With PBEsol, we obtain for MnFePtNi [No. 47] a magnetic moment of 1.77 μB per atom.
With LDA, we obtain for Co4Ni3Cu [Pmmm] (at 2 GPa) a V/N of 10.1 Å3/atom.
Calculations on MgAu6Zn [P4/mmm] with PET-OMAD-S (machine-learned potential) yield a VRH shear modulus G of 26.25 GPa, an isotropic Young's modulus in the Voigt–Reuss–Hill (VRH) scheme of 74.07 GPa, a C11 of 165.6 GPa, a C12 of 125.4 GPa, a C13 of 124.5 GPa and a C33 of 168.3 GPa.
With LDA, we obtain for rock-salt TiN [Fm-3m] a V/N of 9.1 Å3/atom. Experiment gives it a volume of 9.49 Å³/atom (diffraction).
With r2SCAN, we obtain for MgPbAl₄O₈ [No. 216] a calculated minimum vertical band gap of 3.369 eV.
With MACE-MPA-0 (machine-learned potential), we obtain for Nb₆InPb [No. 200] a formation energy of 0.04 eV/atom.
Calculations on B₂NP [No. 187] with rev-vdW-DF2 yield a V/N of 12.3 Å3/atom.
With WC, we obtain for NiAs-type CrSb (+1.2% (10-10) biaxial strain) an electronic DOS in a window of about ±0.2 eV centered on the Fermi energy of 0.522 states/eV per atom, a mean Fermi velocity ⟨vF⟩ of 4.952 10⁵ m/s, a spin polarisation near the Fermi level of 29.27 % and a largest local spin magnetic moment μ_spin of 3.000 μ_B. In experiments on CrSb (P63/mmc), the ordered moment is 3.2 μB (for Cr, give or take 0.4, at 25 K, by polarised neutron diffraction, on a single crystal).